DFT results

BLYP gives tetragonal BaWO$_4$ (remark: the highest polar mode's) a TO phonon at Γ of 770 cm⁻¹.

RPBE gives rock salt CaSe a TO phonon at Γ of 156 cm⁻¹. In the lab, it shows a zone-centre TO phonon of 168 cm⁻¹.

GGA-PBEsol gives Cl1 O3 Pb1 V1 in #62 a volume of 15.7 Å³/atom.

HSE gives CsYHgSe3 in Cmcm (on the r2SCAN+rVV10 structure) a calculated band gap of 2.35 eV. When CsYHgSe3 (Cmcm) is measured, the band gap is 2.54 eV (single crystal, (001) face, single-crystal optical absorption).